First-principles data

In experiments on MoP (P-6m2), the highest zone-centre phonon is 409 cm⁻¹ (single crystal, Raman at room temperature). According to revPBE, MoP (space group P-6m2) (remark: without LO-TO splitting) has a highest Γ-point phonon frequency of 396 cm⁻¹. At the MACE-MPA-0 (machine-learned potential) level, NiCo₂PdSi₈ (space group C2/m) (remark: without LO-TO splitting) shows a highest Γ-point phonon frequency of 352 cm⁻¹.